| compound | symmetry | case | theory | remark | result | expt. |
|---|---|---|---|---|---|---|
| hexagonal Sc6MnAs2 (10-10) | P-62m, no. 189 | 6.2 Å thick film | HSE06 | doubtful: it includes the strain energy of another functional's geometry | γ_surf 1.10 J/m^2 | - |
| orthorhombic Mn5Al (100) | Cmmm, no. 65 | 7.8 Å thick film | MACE-MPA-0 (machine-learned potential) | - | γ_surf 2.31 J/m^2 | - |
| monoclinic La2AgF8 | C2/m, no. 12 | - | MS1 | - | mean density of states in a window of roughly ±0.4 eV centred on EF 0.248 states/eV per atom | - |
| cubic Ti3Cu | Pm-3n, no. 223 | - | r2SCAN | - | lattice parameter a 4.970 Å | - |
| cubic PtAg3 | Pm-3m, no. 221 | - | r2SCAN | doubtful | mean density of states in a window of roughly ±0.4 eV centred on EF 0.255 states/eV per atom | - |
| cubic Ta | Im-3m, no. 229 | Y_Ta, 1/32 substitution | rev-vdW-DF2 | - | mean density of states in a window of roughly ±0.4 eV centred on EF 1.326 states/eV per atom | - |
| cubic ScIrRh6 | Fm-3m, no. 225 | Zr_Sc, 1/4 substitution | r2SCAN | - | lattice parameter a 7.695 Å; average distance from the dopant site to its 12 nearest neighbors 2.728 Å; volumetric strain based on volume per atom 0.448 % | - |
| trigonal Fe2Ni7 | P-31m, no. 162 | V_Fe^0, 27 atoms/cell | r2SCAN | - | average nearest-neighbor outward relaxation at the defect site -0.032 Å; maximum atomic displacement in the host lattice 0.181 Å | - |
| tetragonal Pt5Al | P4/mmm, no. 123 | - | LDA | - | mean density of states in a window of roughly ±0.4 eV centred on EF 0.998 states/eV per atom | - |
| Be2SiGePSbAs2 | P1 | - | MACE-MPA-0 (machine-learned potential) | - | frequency of the highest optical mode at Γ in the computed cell 552.6 cm-1; energy relative to the composition-weighted average of Be2Ge2PSbAs2 and Be2Si2PSbAs2 in their P1 forms -2.402 meV per atom | - |
| monoclinic Ba6Ni2S7O | C2, no. 5 | - | PBEsol | - | crystal density 4.680 g cm⁻³; nearest-neighbor distance averaged over all atoms 2.538 Å; lattice parameter a 13.31 Å; length of lattice vector b 8.827 Å; lattice constant c 8.038 Å; β (conventional cell) 117.4 ° | - |
| RhPt3Pd3 | R-3 | - | r2SCAN | - | volume 14.9 Å³/atom | - |
| tetragonal TaRh8 (110) | I4/mmm, no. 139 | 11.4 Å thick film | WC | doubtful: it includes the strain energy of another functional's geometry | γ_surf 2.58 J/m^2 | - |
| orthorhombic TiCoGe (100) | Pnma, no. 62 | 6.1 Å thick film | HSE06 | doubtful | calculated Eg^dir 0.564 eV | - |
| tetragonal Mn2Fe3Ni3 | P4mm, no. 99 | V_Ni^0 (next to 4 Fe, 4 Mn and 4 Ni), 32 atoms/cell | PBEsol | doubtful: a reported test of magnetic order or of stability may not show what is said of it | total spin magnetic moment of the cell 4.642 μB; largest atomic spin magnetic moment 2.863 μB | - |
| delafossite ScCuO2 (11-20) | R-3m, no. 166 | 4.8 Å thick film | vdW-DF3-opt2 | - | calculated Eg^dir 2.109 eV | bulk ScCuO2 (3-layer polytype, R-3m): optical gap 3.88 eV (powder, UV-vis absorption spectra) |
| monoclinic Cd3HgSeTe3 | Cm, no. 8 | - | PET-OMAD-S (machine-learned potential) | - | bulk elastic modulus 42 GPa | - |
| tetragonal In2BP3 (100) | I-4m2, no. 119 | 5.6 Å thick film | r2SCAN | - | calculated band-gap energy 0.00 eV | - |
| cubic Mn3Co (110) | Fm-3m, no. 225 | 7.9 Å thick film | PBEsol | doubtful | magnetic moment per atom 1.19 Bohr magnetons per atom | - |
| In2AlPAs2 | P1 | Si substituting for Al (next to 4 As), 1 in 4 | r2SCAN | - | lattice parameter a 4.182 Å; length of lattice vector b 7.220 Å; lattice constant c 11.00 Å; average distance from the dopant site to its 4 nearest neighbors 2.422 Å; volumetric strain based on volume per atom 0.391 % | - |
| monoclinic Ti2Te3 | C2/m, no. 12 | - | r2SCAN | - | formation energy from the elements -0.82 eV atom⁻¹ | - |
| triclinic Ti2Sn2SSe7 | P1, no. 1 | V_Sn^0 (next to 6 Se), 36 atoms/cell | LDA | doubtful: the average over energy may be far from the value at the Fermi level itself, and can even change the other way | mean density of states in a window of roughly ±0.4 eV centred on EF 0.319 states/eV per atom | - |
| orthorhombic V3WO8 | Immm, no. 71 | - | PBEsol | - | magnetic moment per atom 0.38 Bohr magnetons per atom | - |
| rhombohedral ZrSe2 | R-3m, no. 166 | 2D slab, 1 monolayer | r²SCAN+D3(BJ) | - | electron effective mass m* 0.41 m₀ | - |
| orthorhombic CsPb2Cl5 (100) | Immm, no. 71 | 10.8 Å thick film | HSE06 | - | ionization potential 6.84 eV | - |
| Mg7Sn | I4/mmm | (100) surface, 11.2 Å film | vdW-DF-cx | - | electron work function 3.87 eV | - |
| CaNi2Ga2 | - | (100) film, about 8 Å thick, with Eu for the outermost Ca | HISS | doubtful: the cells may be in different spin or electronic states, so their differences needn't come from the stated change | electron work function 3.75 eV | - |
| Ti5AlSb2 | C2/c | neutral Ti-on-Al antisite, 32-atom cell | vdW-DF-cx | - | mean density of states in a window of roughly ±0.4 eV centred on EF 1.065 states/eV per atom | - |
| Ba4In2TeSe7 | P1 | - | PET-OMAD-S (machine-learned potential) | - | elastic-constant Debye temperature TD 169.6 K | - |
| CaMnIrO4 | P2/m | - | r²SCAN+SOC | - | mean density of states in a window of roughly ±0.4 eV centred on EF 0.232 states/eV per atom; largest atomic spin magnetic moment 3.742 μB; maximum magnitude of the site-projected orbital moment 0.010 μB | - |
| orthorhombic Ti6MoWSi8 | Cmmm, no. 65 | - | r2SCAN | - | volume 14.4 Å³/atom | - |
| orthorhombic SrCaSnO4 | Cmcm, no. 63 | - | r2SCAN | doubtful | hole effective mass (harmonic mean over directions) 1.346 m₀ | - |